Calculated properties

## Mo7Ti (space group P4/mmm, no. 123)
r2SCAN results
ρ: 9.573 g/cm³
mean nearest-neighbour (NN) spacing: 2.724 Å
unit-cell edge length a: 4.450 Å
c-axis length: 6.303 Å
mean bond length between the Ti site and its 8 nearest neighbours: 2.732 Å

## TiZn (space group P4/nmm, no. 129)
r2SCAN results
ρ: 6.103 g/cm³
mean nearest-neighbour (NN) spacing: 2.696 Å
unit-cell edge length a: 2.866 Å
c-axis length: 7.501 Å
mean bond length between the Zn site and its 12 nearest neighbours: 2.753 Å

## SeZn, ε_[001] = -3%, uniaxial
r2SCAN results
ρ: 5.314 g/cm³
mean nearest-neighbour (NN) spacing: 2.448 Å
smallest first-neighbour distance of zinc: 2.448 Å
longest Zn–X distance (X = first-shell neighbor): 2.448 Å
average lateral strain: 1.144 %
measured: unstrained SeZn (zincblende, F-43m): density = 5.27 g/cm³

## P2SSe2 (space group R-3m)
HSE06+D3 results
ρ: 4.290 g/cm³
mean nearest-neighbour (NN) spacing: 2.486 Å
unit-cell edge length a: 3.524 Å
c-axis length: 27.20 Å
mean bond length between the P site and its 6 nearest neighbours: 2.506 Å

## BaCuF3 (space group Pm-3m, no. 221)
r2SCAN results
ρ: 5.730 g/cm³
mean nearest-neighbour (NN) spacing: 2.281 Å
unit-cell edge length a: 4.212 Å
mean bond length between the Cu site and its 6 nearest neighbours: 2.106 Å

## AlRu5 (space group P-6m2, no. 187)
r2SCAN results
ρ: 10.87 g/cm³
mean nearest-neighbour (NN) spacing: 2.621 Å
unit-cell edge length a: 2.732 Å
c-axis length: 12.59 Å
mean bond length between the Al site and its 12 nearest neighbours: 2.671 Å

## Se2Ti (space group Fd-3m, no. 227)
r2SCAN results
ρ: 5.046 g/cm³
mean nearest-neighbour (NN) spacing: 2.560 Å
unit-cell edge length a: 10.27 Å
mean bond length between the Se site and its 3 nearest neighbours: 2.560 Å
measured: Se2Ti (hexagonal, P-3m1): density = 5.26 g/cm³

## HfZrRu2As2 (space group P-4m2)
r2SCAN results
ρ: 9.240 g/cm³
mean nearest-neighbour (NN) spacing: 2.626 Å
unit-cell edge length a: 4.290 Å
c-axis length: 6.070 Å
mean bond length between the As site and its 4 nearest neighbours: 2.628 Å

## CSi7 (space group Pm, no. 6)
PBEsol results
ρ: 2.526 g/cm³
mean nearest-neighbour (NN) spacing: 2.129 Å
unit-cell edge length a: 6.019 Å
length of lattice vector b: 3.608 Å
c-axis length: 6.317 Å
angle between the a and c axes of the conventional cell: 90.50 degrees

## Pd2Rb4SSe3 (space group Cm, no. 8)
r2SCAN results
ρ: 4.745 g/cm³
mean nearest-neighbour (NN) spacing: 2.851 Å
unit-cell edge length a: 8.480 Å
length of lattice vector b: 10.08 Å
c-axis length: 7.535 Å
angle between the a and c axes of the conventional cell: 116.4 degrees

## CrF6Hg (space group R-3, no. 148)
r2SCAN results
ρ: 5.630 g/cm³
mean nearest-neighbour (NN) spacing: 1.886 Å
unit-cell edge length a: 5.125 Å
c-axis length: 14.26 Å
mean bond length between the Hg site and its 6 nearest neighbours: 2.305 Å
measured: a = 5.128, c = 14.265 Å

## Ba5O8SrZr (space group Immm, no. 71)
r2SCAN results
ρ: 5.422 g/cm³
mean nearest-neighbour (NN) spacing: 2.419 Å
unit-cell edge length a: 7.466 Å
length of lattice vector b: 7.648 Å
c-axis length: 10.66 Å
avg. distance from Sr to its 6 NNs: 2.641 Å

## BaPb2SnTe4 (space group P4/mmm, no. 123)
r2SCAN results
ρ: 6.652 g/cm³
mean nearest-neighbour (NN) spacing: 3.238 Å
unit-cell edge length a: 4.699 Å
c-axis length: 13.35 Å
mean bond length between the Ba site and its 6 nearest neighbours: 3.384 Å

## Ba (space group Im-3m, no. 229), (001) biaxial strain, ε = +1.5%
r2SCAN results
ρ: 3.444 g/cm³
mean nearest-neighbour (NN) spacing: 4.415 Å
smallest first-neighbour distance of barium: 4.415 Å
longest Ba–X distance (X = first-shell neighbor): 4.415 Å
relative change in the (001) interplanar spacing: -1.315 %
measured: unstrained Ba (bcc, Im-3m): density = 3.62 g/cm³ (293 K)

## NNd3Sr (space group Pm-3m, no. 221)
PBEsol results
ρ: 6.749 g/cm³
mean nearest-neighbour (NN) spacing: 2.753 Å
unit-cell edge length a: 5.085 Å
mean bond length between the Sr site and its 12 nearest neighbours: 3.595 Å

## ordered W0.375Mo0.625 (space group Im-3m, no. 229)
r2SCAN results
ρ: 13.60 g/cm³
mean nearest-neighbour (NN) spacing: 2.734 Å
unit-cell edge length a: 6.315 Å
mean bond length between the W site and its 8 nearest neighbours: 2.734 Å